Simulation summary

compound  symmetry  system  expt.  functional  heat of formation [eV atom⁻¹]
yttrium hexaboride  Pm3̄m  -  -  r²SCAN0  -0.46
KCu₄AsS₄  P2₁  -  -  rev-vdW-DF2  -0.42
neodymium mononitride  Fm3̄m  -  formation enthalpy -327 kJ/mol (rock salt)  AM05  -1.35
C15 LaRh2  Fd-3m  -  -  RPBE  -0.67
YbVO4  I41/amd  -  -  BLYP  -2.87
spinel LiTi₂O₄  Fd3̄m  -  -  r2SCAN  -3.10
Ag₇AsS₆  P2₁3  -  formation enthalpy -201.9 kJ/mol (powder, 298 K, EMF with solid electrolyte)  HSEsol  -0.16
Hg₃Se₂Br₂  C2/m  -  -  OFR2  -0.40
ZrSnS3  Pnma  -  -  vdW-DF-cx  -1.19
C15 LuAl₂  -  -  -  HSE06+D3  -0.56
B1 lead(II) selenide  -  -  formation enthalpy -99.26 kJ/mol (powder, oxide-melt solution calorimetry)  r2SCAN  -0.67
smithsonite (ZnCO3)  R-3c  on the r2SCAN structure  formation enthalpy -194.2 kcal/mol, or -1.684 eV/atom (298 K)  RPA  -1.61
Hf2SnC MAX phase  P63/mmc  -  -  PBE+D3  -0.82
monoclinic zirconium oxide  P2₁/c  -  formation enthalpy -1080 kJ/mol (monoclinic, 298 K)  MS2  -3.56
Na₂Ga₂GeS₆  Fdd2  -  -  MS2  -0.90
copper(II) metaarsenite  P4₂/mbc  -  -  MS2  -1.11
strontium hafnium oxide  Pnma  -  formation enthalpy -1784 kJ/mol (298 K, Kubaschewski's thermochemical tables)  vdW-DF3-opt2  -3.60
BaGa2Si2O8  C2/c  -  -  LDA  -2.85
P-phase sodium niobium oxide  -  -  formation enthalpy -1315.9 kJ/mol (298 K)  r2SCAN  -2.74
RbCuZrSe₃  Cmcm  -  -  rVV10  -1.11
B2 ZrIr  -  -  -  optB86b-vdW  -0.81
jeppeite (potassium hexatitanate)  C2/m  -  -  PBEsol  -3.02
caesium bismuth bromide perovskite  -  -  -  r2SCAN  -1.43
full-Heusler Ru₂VGe  -  -  -  LDA  -0.35